{"compound": "rutile-type ZrO2", "space_group": "P42/mnm", "method": "PBE", "computed direct gap E_g,dir [eV]": 3.671, "lab value": "ZrO2 (monoclinic, P21/c): smallest direct gap 5.3 eV (electron energy loss spectroscopy)"}
{"compound": "Hg2MgS2Se (100)", "space_group": "#119", "system": "t_film = 4.2 Å", "method": "HSE03", "computed direct gap E_g,dir [eV]": 2.160}